We ran DFT (PBEsol) on In2GeTe6 [#15] and found that its volume is 37.9 Å³/atom.
When a neutral vacancy on the titanium sublattice in Ti-Nb-In compound Ti2NbIn [#123] (32-atom simulation cell) is calculated with r2SCAN meta-GGA, the average displacement of first-nearest-neighbor atoms away from the defect site is -0.051 Å and the largest displacement of a host atom is 0.119 Å.
When the (110) face of Rh-Cu compound Rh8Cu [#139] (11.3 Å thick) is calculated with SevenNet-l3i5 (machine-learned potential), the γ_surf is 1.94 J m⁻².
When the (110) face of Ti-Pt-Cu compound TiPt2Cu [#123] (6.8 Å thick) is calculated with DFT (PBEsol), the work function Φ is 4.94 eV.
When the (001) face of Ti-Nb compound Ti8Nb [#139] (4.0 Å thick) is calculated with HSE06 hybrid DFT (remark: doubtful: it includes the strain energy of another functional's geometry), the γ_surf is 1.60 J m⁻².
When the (010) face of ZnCd3S3Se [#8] (10.2 Å thick) is calculated with HLE16, the conduction band minimum below the vacuum level is 4.54 eV.
We ran SevenNet-0 (machine-learned potential) on Ba8N4BrClI2 [#10] and found that its volume is 30.9 Å³/atom.
When the (100) face of ordered GaAs0.5Sb0.5 [#31] (4.2 Å thick) is calculated with HISS, the IP is 5.67 eV.
When the Ta-Mo-W-Al compound TaMoWAl [#139] is calculated with HSE06 hybrid DFT, the volume is 16.1 Å³/atom.
When a platinum-for-palladium substitution (4-fold site) in Ca2MgPd3As4 (calcium magnesium palladium arsenide) [#115] (on 1 of 12 sublattice sites) is calculated with r2SCAN meta-GGA, the a is 4.243 Å, the c-axis length is 10.88 Å, the mean dopant-site bond length (CN = 4) is 2.640 Å and the lattice volume change on a per-atom basis is -0.205 %.
When an oxygen-for-nitrogen substitution (site 3 of 8) in Sc3InAl4N8 (scandium indium aluminum nitride) [#6] (with 4.17% oxygen) is calculated with r2SCAN meta-GGA, the a is 7.794 Å, the cell length b is 3.287 Å, the c-axis length is 7.814 Å, the mean dopant-site bond length (CN = 4) is 2.095 Å and the lattice volume change on a per-atom basis is 0.391 %.
When β-CrRbCl3 is calculated with DFT (PBEsol) (remark: not the ground state), the magnetization M is 0.80 μB per atom.
When a neutral bismuth self-interstitial in Pt-Pd-Bi compound PtPd9Bi2 [#123] (24-atom cell, chemical potentials of the pure elements) is calculated with DFT (PBEsol) (remark: doubtful: the cell, or its vacuum, may be too small for this result), the formation energy E_f is 3.43 eV.
When MgHg2S3 (magnesium mercury sulfide) [#44] is calculated with r2SCAN meta-GGA, the calculated energy band gap is 0.94 eV.
We ran r2SCAN meta-GGA on Ti4C3Bi [#194] and found that its heat of formation is -0.83 eV per atom.
When the Sc-Rh-Sn compound Sc5Rh4Sn [#123] is calculated with PET-OMAD-S (machine-learned potential), the heat of formation is -0.93 eV per atom.
We ran HISS on a (100) slab of Fe-Pt-Ni compound Fe2Pt2Ni5 (thickness: approx. 12 Å, indexing: ordered cell, substitution: Pd for outermost Ni) and found that its calculated energy band gap is 0.00 eV.
We ran r2SCAN+D3(BJ) on a mercury-for-gallium substitution (site 4 of 6) in Ga6Se5S [#156] (on 1 of 24 sublattice sites) and found that its a is 3.749 Å, its c-axis length is 23.67 Å, its mean dopant-site bond length (CN = 4) is 2.554 Å and its lattice volume change on a per-atom basis is -0.022 %.
We ran r2SCAN meta-GGA on beta-LiPb [Pm-3m] and found that its near-Fermi-level density of states (DOS, window half-width ≈ 0.4 eV) is 0.329 states/eV per atom.
When Ga4InAlTe3S3 [#8] is calculated with DFT-LDA, the volume is 24.8 Å³/atom.
We ran r2SCAN meta-GGA on the (110) surface of V2AuS4 [Imm2] (12.3 Å film) and found that its conduction band minimum below the vacuum level is 4.81 eV.
When a neutral Cu vacancy (site 3 of 3) in AgCu7 [Cmmm] (32-atom cell, Cu-rich) is calculated with BLYP (remark: doubtful: it includes the strain energy of another functional's geometry), the formation energy E_f is 0.25 eV.
When the (100) face of K2PtAs2 (potassium platinum arsenide) [#63] (6.3 Å thick) is calculated with DFT (PBEsol), the γ_surf is 0.20 J m⁻².
When ordered In0.8Ga0.2N [#82] is calculated with HSE06 hybrid DFT, the calculated largest energy gap near the Fermi level is 0.896 eV and the calculated energy gap between occupied and unoccupied states is 0.896 eV. When In0.8Ga0.2N (alloy, P63mc) is measured, the band gap is 0.98 eV (film, 10 K, photoluminescence).